GaAl₂P₂As [Cm, No. 8]
functional: r²SCAN
average volume per atom: 21 A^3/atom

vacancy-ordered double perovskite Cs₂PtBr₆
functional: GGA-PBEsol
average volume per atom: 33 A^3/atom

Cd₂SbPS₆ [Cm, No. 8]
functional: PBE+D3
average volume per atom: 23 A^3/atom

Ga2PSb [P3m1]
functional: GGA-PBE
average volume per atom: 25 A^3/atom

Ba3SrZr2O8 [Amm2]
functional: GGA-PBEsol
average volume per atom: 16 A^3/atom

GeSnSiN4 [Pm]
functional: GGA-PBEsol
average volume per atom: 13 A^3/atom

SnGe3F8 [C2]
functional: GGA-PBE
average volume per atom: 19 A^3/atom

diamond-cubic Ge
functional: GGA-PBE
average volume per atom: 24 A^3/atom
experiment: volume 22.64 Å³/atom (298 K, diffraction)